[MEAM (force field)] MnFeNi2 (I-4m2) (remark: not the ground state): volume = 11.6 Å^3/atom
[MACE-MPA-0 (machine-learned potential)] Sn₃PO₄F₃ (R3, #146), +0.8% uniaxial strain along [1-100]: volume = 18.7 Å^3/atom; vs lab value: unstrained Sn3PO4F3 (R3): volume 17.34 Å³/atom (diffraction)
[PET-MAD-S 1.6 (machine-learned potential)] Zn6As3P (R-3m): volume = 19.5 Å^3/atom
[DFT (r2SCAN)] orthorhombic BaTiO₃: volume = 13.1 Å^3/atom; vs lab value: volume 12.87 Å³/atom (diffraction)
[DFT (LDA)] Ga₂SeS (P6̄m2, #187): volume = 22.5 Å^3/atom
[GFN1-xTB (tight binding)] Ge15Si (Pm), at 2 GPa: volume = 23.5 Å^3/atom
[SevenNet-l3i5 (machine-learned potential)] NbW (Cmmm, #65): volume = 17.1 Å^3/atom
[DFT (r2SCAN)] HfZrO₄ (Pmn2₁, #31), at 20 GPa: volume = 11.5 Å^3/atom
[DFT-PBEsol] cubic BiFeO₃: volume = 11.0 Å^3/atom; vs lab value: BiFeO3 (R3c): volume 12.40 Å³/atom (10 K, diffraction)
[DFT (r2SCAN)] HfMo5CN5 (P3m1), -3% biaxial strain in the (11-20) plane: volume = 10.0 Å^3/atom
[CHGNet 0.3.0 (machine-learned potential)] GeSi₃C₃Sn (Pm, #6), at 10 GPa: volume = 13.2 Å^3/atom
[PET-OMAD-S+D3(BJ) (machine-learned potential)] Ti₂ZrSnO₈ (I4̄, #82): volume = 10.4 Å^3/atom
[RPBE] CdZnTe₂ (P3m1, #156): volume = 34.3 Å^3/atom
[DFT-PBEsol] InGaN₂ (P3m1, #156), +1% biaxial strain in the (0001) plane: volume = 13.6 Å^3/atom
[PET-OMat-S (machine-learned potential)] CdHg₅S₆ (Pm, #6): volume = 26.8 Å^3/atom
[DFT-PBEsol] Li₂AlBZrO₆ (R3m, #160): volume = 12.4 Å^3/atom